DFT-r2SCAN run on Cu2HfTe3 (space group Cc), (010) surface (remark: perhaps lowered by a distortion) finished: surface formation energy = 0.2 J/m²
DFT-r2SCAN run on chalcopyrite BeSiAs2 (space group I-42d), (116) surface finished: surface formation energy = 1.1 J/m²
DFT-r2SCAN run on Ge3SiO8 (space group Immm) finished: modulus of rigidity = 163 GPa, modulus of elasticity in tension = 405 GPa
DFT-HSE06 run on CaGa2P2 (space group P63/mmc) finished: formation energy = -0.8 eV/atom
r²SCAN+rVV10 run on Hg2GeSe4 (space group Fddd) finished: formation energy = -0.2 eV/atom
DFT-r2SCAN run on SrLaTiN3 (space group C2/c) finished: formation energy = -1.6 eV/atom
Meep, on r²SCAN+U with the gap of HSE06 run on Cu3Ti2Ta2O12 (space group Pn-3), gap: HSE06, wavelength: 193, period: 100, width: 30, height: 200 finished: extinction ratio of the wire grid at 193 nm = 54.5 dB, wire-grid polarizer transmittance at 193 nm = 19 %
DFT-HSE06 run on Mg6TiO8 (space group Fm-3m) finished: magnetic moment = 0.0 Bohr magnetons per atom
DFT-r2SCAN run on AlB2-type USi2 finished: formation energy = -0.4 eV/atom [experimental value: USi2 (I41/amd): formation enthalpy = -128.1 kJ/mol (tellurium reaction calorimetry)]
DFT-r2SCAN run on Cs2RbTlCu4Ge4Se12 (100) (space group P4cc) finished: surface formation energy = 0.1 J/m²
DFT-r2SCAN run on cubic perovskite LiBaF3 finished: formation energy = -3.8 eV/atom
DFT-r2SCAN run on PbSb2O6-type CaSb2O6 (space group P-31m), (0001) surface finished: surface formation energy = 0.9 J/m²
DFT-r2SCAN run on K7Na2LiTe (space group P-6m2) finished: modulus of rigidity = 2 GPa, modulus of elasticity in tension = 4 GPa
DFT-HSE06 run on In7Ir9S24 (space group C2/m) finished: calculated direct band gap = 1.73 eV
r²SCAN+rVV10 run on Bi2Ge3Te6 (space group R-3m) (remark: without LO-TO splitting) finished: highest-frequency Γ mode without LO–TO splitting = 160 cm-1
DFT-r2SCAN run on AgAlSi2AsP3 (space group P1) finished: ρ = 3.69 g/cm³, signed distance to the hull of all other phases (positive above) = 12 meV per atom, cohesive energy (E_coh) = 3.88 eV/atom